DFT results

The (100) surface of Co2NiSi6 in I4/mmm, tetragonal (7.5 Å thick layer) was studied in SevenNet-l3i5 (machine-learned potential) (remark: doubtful: the cell's symmetry or starting geometry may have kept it from a lower structure), where its surface energy equals 1.49 J/m2.

A sheet of GeBiSbTe4 in R3m (2 layers) was studied in LDA (remark: doubtful), where its work function equals 4.68 eV.

Within GGA-PBEsol, the (11-20) surface of As2In3P in P3m1, trigonal (4.3 Å thick layer) is found to have a theoretical smallest direct gap of 1.647 eV. Measurements on bulk As2In3P (alloy, F-43m) find a band gap of 0.7 eV (0 K, transmission edge and photoluminescence).

The (11-20) surface of AlAsPTl in P3m1, trigonal (10.3 Å thick layer) was studied in GGA-PBEsol, where its ionization potential equals 4.97 eV.

Within PET-OMat-S (machine-learned potential), Bi_{Ag}^{0} in silver bismuth disulfide in R-3m, rhombohedral (pure-element reservoirs, 28-atom supercell) is found to have a formation energy of 0.74 eV.

V_{C}^{0} (next to 6 Ta) in C3NbTa2 in P-3m1, trigonal (pure-element reservoirs, 24-atom supercell) was studied in PET-MAD-S 1.6 (machine-learned potential), where its formation energy equals 0.69 eV.

Within HSE06@PBE, InPS4 in C2, monoclinic (+0.75% biaxial strain in the (100) plane) is found to have a theoretical widest gap near the Fermi level of 3.336 eV and a theoretical gap between filled and empty levels of 3.336 eV. Experiment gives unstrained InPS4 (I-4) a band gap of 3.44 eV.

Within LAK, HfTiN in Cmmm is found to have a density of states within about 0.4 eV of the Fermi level of 0.418 states/eV per atom.

Within MACE-MPA-0 (machine-learned potential), Ge4PdPt7Si4 in Cm, monoclinic is found to have a shear modulus (Hill average) of 53.64 GPa, a Young's modulus (Hill average) of 145.0 GPa, a highest zone-centre vibration of the computed cell of 355.4 cm⁻¹ and an energy of mixing from Pd2GeSi and Pt2GeSi in the Cm structure of -9.621 meV/atom.

Within GGA-PBE, the (11-20) surface of InN4ScY2 in R-3m, rhombohedral (6.8 Å thick layer) is found to have a mean distance to the nearest neighbour of 2.157 Å, a distance between the film's outermost nuclei of 5.115 Å and a shortest distance between two atoms of 2.062 Å.

Within PET-OMat-S+D3(BJ) (machine-learned potential), Al substituting for C in Na2CO3 in C2/m (1 in 8) is found to have a substitution energy of 0.57 eV.

Within GGA-PBEsol, B_{C} in MAX-phase CGaMo2 ((0001) biaxial strain ε_∥ = -0.75% (ordered-cell indexing), 12.5% B) is found to have a lattice constant a of 3.013 Å, a lattice constant c of 13.19 Å, a mean distance from the doped site to its 6 nearest neighbours of 2.138 Å and a change in volume per atom of 0.073 %.

Within GLLB-SC, Cl2HfN2Ti in Pmm2, orthorhombic (remark: doubtful) is found to have an electron effective mass of 0.70 m_e.

Sb_{Sn} in NNaSn in P6_3mc, hexagonal (12.5% Sb substitution) was studied in r²SCAN, where its theoretical widest gap near the Fermi level equals 1.285 eV and its theoretical gap between filled and empty levels equals 0.000 eV.

BiGe2SbSeTe4 in Cm, monoclinic was studied in GGA-PBEsol, where its mean distance from Te to its 4 nearest neighbours equals 2.981 Å and its mean distance from Se to its 4 nearest neighbours equals 2.854 Å.

Within GGA-PBEsol, ordered Mg0.8Zn0.2O in C2/m, monoclinic is found to have a volume of 9.4 Å³/atom.